Computed values

Ta₂O₅ in Cmmm, #65, strained +2.4% in shear between [100] and [010] by r²SCAN (remark: without LO-TO splitting) -> ω_max(Γ) 860 1/cm
Sc4C2SbTe in P-6m2 by SevenNet-0 (machine-learned potential) -> modulus of rigidity (Hill average) 43.55 GPa, VRH-averaged elastic modulus E 110.9 GPa, elastic stiffness coefficient c11 139.8 GPa, elastic stiffness coefficient c12 61.05 GPa, elastic stiffness coefficient c13 46.43 GPa, elastic stiffness coefficient c33 146.2 GPa
ordered Ba₀.₅Sr₀.₅Zn₂ in P6/mmm, #191 by PET-OMat-S (machine-learned potential) -> modulus of rigidity (Hill average) 11.21 GPa, VRH-averaged elastic modulus E 29.90 GPa, elastic stiffness coefficient c11 50.49 GPa, elastic stiffness coefficient c12 30.81 GPa, elastic stiffness coefficient c13 18.40 GPa, elastic stiffness coefficient c33 39.95 GPa
AlCa₃AsO₃ in P6₃/mmc, #194 by r²SCAN -> calculated lowest direct bandgap 1.374 eV
Sn₃NiSr in Fmm2, #42 by vdW-DF3-opt1 -> near-Fermi-level density of states (DOS, window half-width ≈ 0.4 eV) 0.378 states/eV per atom
AgSn2 in R-3m by HSE (remark: without LO-TO splitting) -> ω_max(Γ) 124 1/cm
Mo₃Ti in Cmcm, #63, same cell size and shape as TiV₃ by GGA-PBEsol -> near-Fermi-level density of states (DOS, window half-width ≈ 0.2 eV) 0.634 states/eV per atom
Rb3Al2GaBi3H3 in R3 by GGA-PBEsol (remark: without LO-TO splitting) -> ω_max(Γ) 1553 1/cm
PtSn2S5Se in P3m1 by r2SCAN+D3(BJ) -> mean atomic volume 22.1 Å^3/atom
InYS₃ in R3c, #161 by GGA-PBEsol -> ε∞ (isotropic average) 7.855, long-wavelength index of refraction (isotropic average) 2.803, optical anisotropy Δn (ne − no) -0.006
GaInCa₆O₂ in Fm-3m, #225, under 4 GPa pressure by r²SCAN -> near-Fermi-level density of states (DOS, window half-width ≈ 0.2 eV) 0.673 states/eV per atom
NaCl-type GaP by r²SCAN -> bulk modulus K 99 GPa [lab value: GaP (F-43m): bulk modulus = 88.3 GPa]
LaAu2Si2 in I4/mmm by r²SCAN -> crystallographic density Dx 9.989 g/cc, average nearest-neighbour interatomic distance 2.641 Å, unit-cell edge length a 4.371 Å, c 10.25 Å, average distance from the Si site to its 5 nearest neighbors 2.541 Å [lab value: a = 4.337, c = 10.18 Å (diffraction)]
Cs3ScF6 in I4/m by PET-MAD-S 1.6 (machine-learned potential) -> mean atomic volume 21.8 Å^3/atom
Ga₅N₄Sb in R3m, #160 by r²SCAN -> mean atomic volume 14.6 Å^3/atom
AlInLi₂Te₄ in I-4, #82 by HSE12 -> bulk modulus K 29 GPa
Zn₂NiCu in P4/mmm, #123 by vdW-DF-cx -> calculated band gap 0.00 eV
Rb₄Sn₃GeSb₂Bi₂ in Cm, #8 by HSE -> average electron effective mass 0.12 mₑ
SnGaSb in P-3m1, #164, +1.5% [1-100] uniaxial strain by r²SCAN (remark: without LO-TO splitting) -> ω_max(Γ) 244 1/cm
Pd₃Mo in P6₃/mmc, #194 by GGA-PBEsol -> bulk modulus K 239 GPa
Ca₂Au₂PBi in P3m1, #156, under 4 GPa pressure by GGA-PBEsol (remark: doubtful) -> c 7.300 Å
In₆As₂PSb₃ in C2/m, #12 by HISS -> mean atomic volume 24.7 Å^3/atom
SnZnCu₂Se₃Te in Cm, #8, under biaxial strain of +2.4% in the (001) plane by GGA-PBEsol -> lowest ω_opt(Γ) (< 0 if imaginary) 53.43 1/cm
Zn₂TiZr₃N₂ in Pm, #6 by r2SCAN+rVV10 -> near-Fermi-level density of states (DOS, window half-width ≈ 0.4 eV) 0.427 states/eV per atom, mixing enthalpy with respect to R-3m Ti₂ZnN and R-3m Zr₂ZnN 10.96 meV per atom
Ga₃InTe₂Se₂ in R3m, #160, under biaxial strain of +0.5% in the (0001) plane by r2SCAN+D3(BJ) -> unit-cell edge length a 3.994 Å, c 49.91 Å, crystallographic density Dx 5.325 g/cc, average nearest-neighbour interatomic distance 2.561 Å, shortest Se–X distance (X in the first shell) 2.532 Å, longest Se bond length in the first coordination shell 2.535 Å
Ti2PdAl3 in R-3m by HSE12s -> lowest ω_opt(Γ) (< 0 if imaginary) 113.1 1/cm
Ca₄N₂ClI in R-3m, #166, under biaxial strain of -2.4% in the (11-20) plane by DD-RSH-CAM+SOC -> calculated lowest direct bandgap 4.026 eV
ZnGeTe₂ in P3m1, #156 by vdW-DF3-opt1 -> hole effective mass (harmonic mean over directions) 0.402 mₑ
Cd₅ZnNi₄Pd₂ in I4/mmm, #139, under 1.5 GPa pressure by r²SCAN -> near-Fermi-level density of states (DOS, window half-width ≈ 0.4 eV) 0.390 states/eV per atom
GaInZrY in P4mm, #99, same cell size and shape as ScZrInGa by AM05+SOC -> near-Fermi-level density of states (DOS, window half-width ≈ 0.2 eV) 0.871 states/eV per atom
Zn₂MgSrHF₇ in Amm2, #38 by r²SCAN -> average electron effective mass 0.74 mₑ
Al₂O₃ in P6₃/mmc, #194 by GGA-PBEsol -> E_f -3.05 eV atom⁻¹ [lab value: Al2O3 (phase not stated): formation enthalpy = -1669.8 kJ/mol (298 K)]